Calculated properties

Experiment gives InSe (R3m) a band gap of 1.22 eV (modulated reflectance at room temperature). With HSE06@PBE, we obtain for InSe (#160) a calculated Eg of 0.9 eV.
With GGA-PBE, we obtain for MgCd2ZnS4 (#156) a calculated Eg of 1.5 eV.